Computed values

1. rhombohedral NaBa<sub>3</sub>TaO<sub>6</sub> [R-3c], germanium dopant on a tantalum site (Ge<sub>Ta</sub>), 1/4 substitution: r²SCAN lattice constant a 10.25 Å, lattice constant c 11.91 Å, mean distance from the doped site to its 6 nearest neighbours 1.946 Å, change in volume per atom -1.101 %
2. triclinic InAl<sub>3</sub>B<sub>2</sub>As<sub>6</sub> [P1], silicon dopant on a boron site (Si<sub>B</sub>) (site 1 of 2), 1/4 substitution: r²SCAN lattice constant a 3.939 Å, lattice constant b 6.804 Å, lattice constant c 10.38 Å, mean distance from the doped site to its 4 nearest neighbours 2.522 Å, change in volume per atom 3.373 %
3. orthorhombic ordered Ba<sub>0.25</sub>Sr<sub>0.75</sub>O [Cmmm]: r²SCAN lattice constant a 7.450 Å, lattice constant b 10.52 Å, lattice constant c 3.715 Å
4. monoclinic Ag<sub>2</sub>CdSiSSe<sub>3</sub> [Cm]: r²SCAN lattice constant a 8.094 Å, lattice constant b 8.196 Å, lattice constant c 7.186 Å
5. hexagonal Hf<sub>6</sub>RuGa<sub>2</sub> [P-62m], cadmium dopant on a gallium site (Cd<sub>Ga</sub>), 1/6 substitution: r²SCAN lattice constant a 7.862 Å, lattice constant c 3.329 Å, mean distance from the doped site to its 11 nearest neighbours 3.053 Å, change in volume per atom 1.161 %
6. tetragonal ordered Sn<sub>0.125</sub>Ge<sub>0.625</sub>Si<sub>0.25</sub> [I-4], indium dopant on a tin site (In<sub>Sn</sub>), 12.5% In doping: r²SCAN lattice constant a 5.718 Å, lattice constant c 11.41 Å, mean distance from the doped site to its 4 nearest neighbours 2.589 Å, change in volume per atom -0.090 %
7. hexagonal Cu<sub>11</sub>Al [P-62m], palladium dopant on a copper site (Pd<sub>Cu</sub>) (site 4 of 4), 1/33 substitution: r²SCAN lattice constant a 4.418 Å, lattice constant c 8.353 Å, mean distance from the doped site to its 12 nearest neighbours 2.583 Å, change in volume per atom 1.004 %
8. cubic W<sub>3</sub>Ir [Pm-3n]: r²SCAN lattice constant a 4.998 Å, density 19.79 g/cm³, mean distance to the nearest neighbour 2.573 Å, mean distance from Ir to its 12 nearest neighbours 2.794 Å
9. CrTiZrN3 [I4mm], O substituting for N (next to 4 Cr, 1 Ti and 1 Zr), 1 in 15: GGA-PBEsol lattice constant a 3.081 Å, lattice constant c 12.78 Å, mean distance from the doped site to its 6 nearest neighbours 2.214 Å, change in volume per atom 0.338 %
10. Nb2AlC MAX phase [P63/mmc], Bi substituting for Nb, 1 in 16: r²SCAN lattice constant a 3.124 Å, lattice constant c 14.18 Å, mean distance from the doped site to its 3 nearest neighbours 2.724 Å, change in volume per atom 2.890 %
11. monoclinic In<sub>3</sub>AsSb<sub>2</sub> [C2/m]: r²SCAN lattice constant a 6.090 Å, lattice constant b 5.977 Å, lattice constant c 17.94 Å
12. V2HfTa2C5 [R3m]: r²SCAN lattice constant a 3.112 Å, lattice constant c 37.61 Å
13. hexagonal lanthanum oxide [P-3m1]: r²SCAN lattice constant a 3.935 Å, lattice constant c 6.127 Å; vs lab value: a = 3.937, c = 6.13 Å (hexagonal)
14. rhombohedral NaHS (sodium hydrosulfide) [R3m], tellurium dopant on a sulfur site (Te<sub>S</sub>), 1/12 substitution: r²SCAN lattice constant a 4.488 Å, lattice constant c 9.078 Å, mean distance from the doped site to its nearest neighbour 1.661 Å, change in volume per atom 3.803 %
15. HfV6Sn6 [P6/mmm]: r²SCAN lattice constant a 5.415 Å, lattice constant c 9.174 Å, density 8.527 g/cm³, mean distance to the nearest neighbour 2.764 Å, shortest distance between two atoms 2.708 Å; vs lab value: a = 5.457, c = 9.168 Å (single crystal, 295 K, single-crystal X-ray diffraction)
16. modified-fluorite ruthenium dioxide, lutetium dopant on a ruthenium site (Lu<sub>Ru</sub>), 1/8 substitution: r²SCAN lattice constant a 4.905 Å, mean distance from the doped site to its 6 nearest neighbours 2.180 Å, change in volume per atom 4.165 %
17. triclinic La<sub>3</sub>TaO<sub>7</sub> [P-1], nitrogen dopant on an oxygen site (N<sub>O</sub>) (site 6 of 7), 1/28 substitution: HSE lattice constant a 6.675 Å, lattice constant b 6.715 Å, lattice constant c 7.858 Å, mean distance from the doped site to its 4 nearest neighbours 2.421 Å, change in volume per atom 0.172 %
18. tetragonal KNa<sub>2</sub>VO<sub>4</sub> [I-42m], mercury dopant on a sodium site (Hg<sub>Na</sub>), 1/8 substitution: r²SCAN lattice constant a 5.777 Å, lattice constant c 7.328 Å, mean distance from the doped site to its 4 nearest neighbours 2.490 Å, change in volume per atom 2.457 %
19. monoclinic Cu<sub>2</sub>SiTe<sub>3</sub> [Cm]: r²SCAN lattice constant a 7.263 Å, lattice constant b 12.50 Å, lattice constant c 4.230 Å, density 5.720 g/cm³, mean distance to the nearest neighbour 2.537 Å, mean distance from Si to its 4 nearest neighbours 2.584 Å; vs lab value: Cu2SiTe3 (cubic or tetragonal): density 5.47 g/cm³ (300 K)
20. Sc2Zr3Co2 [P-1]: r²SCAN lattice constant a 3.321 Å, lattice constant b 5.791 Å, lattice constant c 7.937 Å, density 5.837 g/cm³, mean distance to the nearest neighbour 2.587 Å, mean distance from Zr to its 3 nearest neighbours 2.619 Å
21. Ge3Si2 [Imm2], Sn substituting for Si (site 2 of 4), 1 in 20: r²SCAN lattice constant a 3.955 Å, lattice constant b 3.957 Å, lattice constant c 27.97 Å, mean distance from the doped site to its 4 nearest neighbours 2.584 Å, change in volume per atom 1.219 %
22. Nb14ZnSn [P4/mmm], W substituting for Nb (site 1 of 5), 1 in 28: r²SCAN lattice constant a 6.610 Å, lattice constant c 6.588 Å, mean distance from the doped site to its 8 nearest neighbours 2.769 Å, change in volume per atom -0.338 %
23. cubic Pd<sub>2</sub>CuAs [Fm-3m]: r²SCAN lattice constant a 6.126 Å
24. fergusonite lanthanum niobate: HSE lattice constant a 7.402 Å, lattice constant b 11.57 Å, lattice constant c 5.240 Å, β of the conventional cell 131.8 °; vs lab value: a = 5.558, b = 11.529, c = 5.201 Å (monoclinic fergusonite, 300 K, I2/a setting, powder XRD, on the paper's own axes)
25. cubic CuSbTe [P2<sub>1</sub>3], sulfur dopant on a tellurium site (S<sub>Te</sub>), 1/8 substitution: r²SCAN lattice constant a 6.505 Å, mean distance from the doped site to its 4 nearest neighbours 2.556 Å, change in volume per atom -2.001 %
26. tetragonal HfRh<sub>2</sub>Co [P4/mmm]: r²SCAN lattice constant a 4.033 Å, lattice constant c 3.618 Å
27. cubic Cr<sub>3</sub>Ge [Pm-3n]: r²SCAN lattice constant a 4.547 Å; vs lab value: a = 4.631 Å (A15)
28. monoclinic Tl<sub>2</sub>HgSe<sub>2</sub> [P2<sub>1</sub>/c]: r²SCAN lattice constant a 4.233 Å, lattice constant b 11.61 Å, lattice constant c 6.388 Å
29. rhombohedral BaCo<sub>2</sub>P<sub>2</sub>O<sub>8</sub> [R-3]: r²SCAN lattice constant a 4.834 Å, lattice constant c 23.38 Å; vs lab value: a = 4.85, c = 23.1 Å (4.2 K)
30. rhombohedral Ca<sub>4</sub>MgIn<sub>3</sub> [R-3m], silver dopant on a magnesium site (Ag<sub>Mg</sub>), 1/4 substitution: r²SCAN lattice constant a 5.436 Å, lattice constant c 26.66 Å, mean distance from the doped site to its 14 nearest neighbours 3.516 Å, change in volume per atom -1.104 %
31. AgBC4N4 [P-43m], Ca substituting for Ag, 1 in 4: GGA-PBEsol lattice constant a 5.734 Å, mean distance from the doped site to its 4 nearest neighbours 2.320 Å, change in volume per atom 2.404 %
32. hexagonal Mn<sub>3</sub>Al<sub>9</sub>Si [P6<sub>3</sub>/mmc], cadmium dopant on an aluminum site (Cd<sub>Al</sub>) (13-fold site), 1/18 substitution: r²SCAN lattice constant a 7.490 Å, lattice constant c 7.758 Å, mean distance from the doped site to its 13 nearest neighbours 2.869 Å, change in volume per atom 1.620 %